Computed values

## CoPd$_{2}$Ni(110) surface (space group Pmmm), 4.3 Å thick film
GGA-PBEsol results
computed band gap E$_{g}$: 0.00 eV

## CuSe2 (space group Pa-3), (001) surface, 6.0 Å film
GGA-PBEsol results
computed band gap E$_{g}$: 0.00 eV
measured: bulk CuSe2 (Pa-3): band gap = 0 eV (a metal, no gap)

## KInS$_{2}$(11-20) surface (space group R-3m), 5.8 Å thick film
GGA-PBEsol results
computed band gap E$_{g}$: 1.71 eV

## AlGa$_{3}$Te$_{2}$Se$_{2}$, 2D form
PBE0@PBE results
computed band gap E$_{g}$: 2.88 eV

## Pd$_{2}$BC$_{2}$(110) surface (space group I4/mmm), 8.2 Å thick film
GGA-PBE results
computed band gap E$_{g}$: 0.00 eV

## Ni$_{3}$Sn$_{4}$(001) surface (space group C2/m), 10.2 Å thick film
GGA-PBE results
computed band gap E$_{g}$: 0.00 eV
measured: bulk Ni3Sn4 (C2/m): band gap = 0 eV (metallic, no gap)

## hcp Li (space group P63/mmc)
RPBE results
computed band gap E$_{g}$: 0.00 eV
measured: Li (bcc, Im-3m): band gap = 0 eV (a metal, no gap)

## η-AuSn$_{4}$ (space group Ccce)
vdW-DF results
computed band gap E$_{g}$: 0.00 eV

## zincblende AlSb(110) surface, 8.8 Å thick film
LDA results
computed band gap E$_{g}$: 0.79 eV
measured: bulk AlSb (F-43m): band gap = 1.63 eV (300 K, bulk)

## SnSSe (space group P3m1), 2D form, 3-layer stack
RPBE+D3 results
computed band gap E$_{g}$: 0.79 eV
measured: SnSSe (alloy, P-3m1): band gap = 1.59 eV (nanostructure, diffuse reflectance)

## CdHfO$_{3}$(11-20) surface (space group R3c), 5.5 Å thick film
GGA-PBE results
computed band gap E$_{g}$: 2.13 eV

## 2H-WTe$_{2}$, 2D form, 2-layer stack
rev-vdW-DF2 results
computed band gap E$_{g}$: 0.99 eV
measured: WTe2 (1T', 6-layer polytype): band gap = 0.06 eV (quantum spin Hall monolayer on bilayer graphene/6H-SiC, scanning tunneling spectroscopy)